vdW-DF-cx gives In2Ga3Sb5 (space group I-4m2) (+1.6% biaxial strain in the (001) plane) (remark: doubtful) a strain-induced change in total energy of 3.130 meV per atom.

DFT-PBE gives NiMnTe2 (space group #166) (remark: doubtful) a near-Fermi-level density of states (DOS, window half-width ≈ 0.2 eV) of 0.453 states/eV per atom, a mean Fermi velocity ⟨vF⟩ of 4.772 10⁵ m/s, a spin polarization near EF of 20.33 % and a largest local spin magnetic moment μ_spin of 3.632 μB.

DFT-PBEsol gives MnB2 (space group #191) (under biaxial strain of +1.6% in the (0001) plane) a strain along the (0001) plane normal of -1.133 %.

PBEsol+D3 predicts that GaKSe2 (space group #122) has a hole effective mass (harmonic mean over directions) of 0.526 m_0.

DFT-PBEsol predicts that Ga3Al2P3Bi2 (space group #160) has an enthalpy of formation of -0.1 eV atom⁻¹.

SevenNet-l3i5 (machine-learned potential) predicts that Mo3TiN4 (space group #164) has a V/N of 10 Å^3/atom.

DFT-PBEsol predicts that tetragonal RuTa has a V/N of 16 Å^3/atom. In the lab, it shows a volume of 15.96 Å³/atom (diffraction).

DFT-PBE gives PrFe4As12 (space group Im-3) an enthalpy of formation of -0.4 eV atom⁻¹.

DFT-PBEsol gives NbTi2N3 (space group #12) (under biaxial strain of -3% in the (001) plane) an a of 15.19 angstrom, a b of 2.920 angstrom, a c-axis lattice parameter of 5.355 angstrom, a theoretical density of 6.797 g/cm³, a mean distance to the closest neighbouring atom of 2.085 angstrom and a minimum distance from Ti to its nearest neighbors of 2.055 angstrom.

DFT (r2SCAN) predicts that ScIn3N4 (space group #156) has a V/N of 15 Å^3/atom.

rSCAN gives Pt2ZnAg (space group P4/mmm) (-2% biaxial strain in the (001) plane) (remark: doubtful) a near-Fermi-level density of states (DOS, window half-width ≈ 0.2 eV) of 0.453 states/eV per atom and a mean Fermi velocity ⟨vF⟩ of 5.932 10⁵ m/s.

PET-OMat-S (machine-learned potential) gives Ta2MgPbN4 (space group #119) a V/N of 12 Å^3/atom.

DFT (LDA) gives CoIrSi4 (space group #166) (at 1.5 gigapascals) a near-Fermi-level density of states (DOS, window half-width ≈ 0.2 eV) of 0.344 states/eV per atom.

MACE-MPA-0+D3(BJ) (machine-learned potential) gives ZrTi3O8 (space group Cm) (-2% biaxial strain in the (100) plane) a strain-induced change in total energy of 8.215 meV per atom and a ⟨σ∥⟩ (tension positive) of -5.196 GPa.

DFT (r2SCAN) gives B2 MoW (space group #221) ((001) biaxial strain, ε∥ = +1.5%, ε⊥ = 0) a near-Fermi-level density of states (DOS, window half-width ≈ 0.2 eV) of 0.482 states/eV per atom, a strain-induced change in total energy of 15.19 meV per atom and a ⟨σ∥⟩ (tension positive) of 10.04 GPa.

GFN1-xTB (tight binding) predicts that Ga5P2As3 (space group I-4m2) (-1.6% biaxial strain in the (001) plane) has a strain-induced change in total energy of 3.629 meV per atom and a ⟨σ∥⟩ (tension positive) of -1.599 GPa.